WMoS6 (P21) / DFT (PBEsol) / calculated band gap 1.02 eV
orthorhombic NbAl3C4 (Cmmm, no. 65) / DFT-LDA / calculated band gap 0.00 eV
monoclinic PdPt3Si4 (Pm, no. 6), +0.75% (010) biaxial strain / DFT (PBE) / calculated band gap 0.00 eV
Au4CuAgSn6 (P3m1), +1.5% uniaxial strain along [0001], other dimensions held / DFT (PBEsol) / calculated band gap 0.00 eV
trigonal ordered InSe0.75S0.25 (P3m1, no. 156), -1.5% (0001) biaxial strain / PBE+D3(BJ) / calculated band gap 0.73 eV
monoclinic Li3SbNi2O6 (C2/m, no. 12), C2/m site ordering, fraction of unlike pairs = 56% / SCAN / calculated band gap 1.88 eV
trigonal ordered Mg0.5Zn0.5O (P3m1, no. 156), uniaxial [0001] strain of +1.2% / r2SCAN meta-GGA / calculated band gap 2.21 eV [experiment: Mg0.5Zn0.5O (alloy): band gap = 4.5 eV (film, metastable solid solution)]
hexagonal magnesium sulphide (P63mc, no. 186) / PBE0@PBE / calculated band gap 5.08 eV
monoclinic ordered Ta0.5Nb0.5MoIr2Si2 (Pm, no. 6), -1.6% (001) biaxial strain / DFT (PBEsol) / calculated band gap 0.00 eV
orthorhombic Zn3SSe2 (Immm, no. 71) / DFT-LDA / calculated band gap 0.00 eV
monoclinic AlGa2BN4 (Cm, no. 8), under 4.5 GPa / DFT (PBE) / calculated band gap 1.91 eV
cubic ordered K0.5Rb0.5CdF3 (Fm-3m, no. 225) / HSE06 hybrid DFT / calculated band gap 5.10 eV
K2NiF4-type strontium orthostannate (I4/mmm, no. 139), -0.8% (110) biaxial strain / DFT (PBEsol) / calculated band gap 2.88 eV [experiment: unstrained Sr2SnO4 (Cmce): optical gap = 4.6 eV (roughly, at an unstated temperature, by optical absorption)]
cubic PbTiO3 (Pm-3m), started as Pm-3m / HSE06 hybrid DFT / calculated band gap 2.76 eV
monoclinic germanium carbide (Pm, no. 6) / rVV10 / calculated band gap 0.00 eV
trigonal RuMoN2 (P3m1, no. 156), under 15 GPa / DFT (PBE) / calculated band gap 0.00 eV
trigonal GaB5P3As3 (P3m1, no. 156) / DFT (PBEsol) / calculated band gap 0.00 eV
orthorhombic ordered Mg0.25Cd0.25Hg0.5Te (Pmm2, no. 25) / PW91 / calculated band gap 0.42 eV
SrCaH4 (Cmc21), at 2 GPa / r2SCAN+D3(BJ) / calculated band gap 2.01 eV
rhombohedral HfNiO3 (R3c, no. 161), using the NiTiO3 cell parameters / HSE06 hybrid DFT / calculated band gap 5.26 eV
tetragonal GaNi6Si (P4/mmm, no. 123), uniaxial [110] strain of +2% / optB88-vdW / calculated band gap 0.00 eV
TiMoRh3Co3 (P4mm), +1.6% biaxial strain in the (001) plane, other dimensions held / DFT (PBE) / calculated band gap 0.00 eV
tetragonal Ni2Co2RuSi10 (I4mm, no. 107) / DFT (PBEsol) / calculated band gap 0.00 eV
trigonal HfSeS (P3m1, no. 156) / HSE06@PBE / calculated band gap 1.55 eV